DFT results

monoclinic Hf2MnCuF11 in C2/m, monoclinic
functional: PBE+U
formation energy from the elements: -3.54 eV/atom

tetragonal Ta8N5 in P4/mmm, tetragonal
functional: DFT (PBE)
computed VBM–CBM gap: 0.00 eV

spinel FeCr2S4 in Fd-3m, at 4 GPa
functional: DFT (r2SCAN)
near-Fermi-level density of states (DOS, window half-width ≈ 0.4 eV): 0.366 states/eV per atom
near-EF spin polarization: 97.04 %
maximum atom-resolved spin moment: 3.231 Bohr magnetons
lab value: FeCr2S4 (Fd-3m): ordered moment = 3.69 μB (for Fe, at 4 K, by neutron diffraction, on a powder)

tetragonal WGeSi in I4mm, tetragonal
functional: DFT (PBE)
C13: 92.04 GPa
C33: 414.2 GPa
C44: 163.6 GPa

cubic AlSb
functional: DFT (PBEsol)
VRH shear modulus G: 28.79 GPa
polycrystalline Young's modulus (Hill): 72.55 GPa
C11: 77.51 GPa
C12: 36.86 GPa
C44: 36.35 GPa
lab value: shear modulus = 31.9 GPa, Young's modulus = 79.4 GPa (zincblende, isotropic polycrystal average), C11 = 89.4 GPa (300 K), C12 = 44.27 GPa (single crystal, 300 K), C44 = 41.6 GPa (300 K)

V2S3Se, free-standing 2D crystal, under an in-plane biaxial strain of +2%
functional: DFT (PBEsol)
near-Fermi-level density of states (DOS, window half-width ≈ 0.2 eV): 0.510 states/eV per atom
near-EF spin polarization: -34.15 %
maximum atom-resolved spin moment: 0.778 Bohr magnetons
energy difference ΔE with respect to the unstrained lattice: 8.242 meV/atom
mean in-plane 2D stress (positive = tensile): 2.385 N/m

trigonal NbMnP2 in P-3m1, trigonal
functional: DFT (PBE)
calculated density: 6.035 g/cm3
average distance from each atom to its closest neighbor: 2.395 Å
lattice parameter along the a axis: 3.315 Å
c lattice constant: 6.064 Å
⟨dNN⟩ (P site, 6-fold coordination): 2.445 Å

GaAlSb2 in P-4m2
functional: TPSS
remark: without LO-TO splitting
maximum zone-center phonon frequency (no LO-TO splitting): 319 cm⁻¹